compound, space group, case, method, result, lab value
trigonal Te, P3₂21, "substitutional I dopant, 5.56% I doping, +1% biaxial strain in the (0001) plane", PBE+D3(BJ), length of lattice vector a 4.353 angstrom; unit cell dimension c 5.934 angstrom; mean distance between the dopant and its 2 nearest neighbours 3.171 angstrom; relative change in volume per atom 0.598 %, -
Bi₅SbSe₃Te₃, P3m1, "Co atom occupying a Bi lattice site (site 1 of 5), 6.67% Co doping", r²SCAN+rVV10, length of lattice vector a 4.262 angstrom; unit cell dimension c 23.81 angstrom; mean distance between the dopant and its 6 nearest neighbours 2.583 angstrom; relative change in volume per atom -2.487 %, -
Zn3In2S6, P3m1, -, r²SCAN+D3(BJ), length of lattice vector a 3.855 angstrom; unit cell dimension c 18.13 angstrom, "a = 3.87, c = 18.9 Å (diffraction)"
GaB₂As₃, Imm2, "C atom occupying a B lattice site, 10% C doping", r²SCAN, length of lattice vector a 3.575 angstrom; lattice parameter b 10.73 angstrom; unit cell dimension c 5.103 angstrom; mean distance between the dopant and its 4 nearest neighbours 2.106 angstrom; relative change in volume per atom -0.319 %, -
gold chromium oxide (AuCrO₂), R3̄m, -, GGA-PBE, length of lattice vector a 3.039 angstrom; unit cell dimension c 18.48 angstrom, -
Ge2SiN4, Pm, "S substituting for N (site 4 of 8), 1 in 16", GGA-PBEsol, length of lattice vector a 7.843 angstrom; lattice parameter b 3.113 angstrom; unit cell dimension c 8.146 angstrom; mean distance between the dopant and its 3 nearest neighbours 2.211 angstrom; relative change in volume per atom 4.635 %, -
ordered Sn₀.₅Ge₀.₃Si₀.₂, Cm, -, GGA-PBE, length of lattice vector a 14.40 angstrom; lattice parameter b 4.335 angstrom; unit cell dimension c 10.64 angstrom; β (conventional cell) 119.4 deg, -
SnSi5C6, P3m1, "Ga substituting for Si (site 5 of 5), 1 in 20", GGA-PBEsol, length of lattice vector a 3.158 angstrom; unit cell dimension c 15.65 angstrom; mean distance between the dopant and its 4 nearest neighbours 2.014 angstrom; relative change in volume per atom 0.529 %, -